crystal; space group; case; experimental value; theory; remark; average volume per atom [Å³ per atom]
MnFe2Co; R-3m; +1% uniaxial strain along [11-20]; -; MEAM (force field); -; 11.8
SiS₂; P3₁21; -; SiS2 (I-42d): volume = 21.34 Å³/atom (diffraction); PET-OMat-S+D3(BJ) (machine-learned potential); -; 20.8
Cd₄SSe₂Te; P3m1; -; -; DFT (PBE); -; 30.1
Cs₂RbBiH₆; Fm3̄m; -; -; DFT (PBE); -; 24.8
CuGa₂O₄; Fd3̄m; -; -; PET-OMat-S (machine-learned potential); not the ground state; 10.8
La₂TaNbO₈; C2; -; -; PET-OMat-S+D3(BJ) (machine-learned potential); -; 13.8
CaPbTi₂O₆; P4/mmm; 8 GPa; -; DFT (PBEsol); -; 11.3
ZrSiO4; F-43m; -; ZrSiO4 (I41/amd): volume = 10.90 Å³/atom (diffraction); AM05; -; 23.4
RuW7; Im-3m; -; -; DFT (PBEsol); -; 15.5
La₂MnAlO₆; P4/mmm; 8 GPa; -; DFT (PBE); -; 11.0
Sr₂FeVO₆; P4/mmm; -; -; PET-OMat-S (machine-learned potential); -; 12.1
L12 PtFe₃; Pm3̄m; -; volume = 12.97 Å³/atom (diffraction); DFT (PBEsol); -; 12.3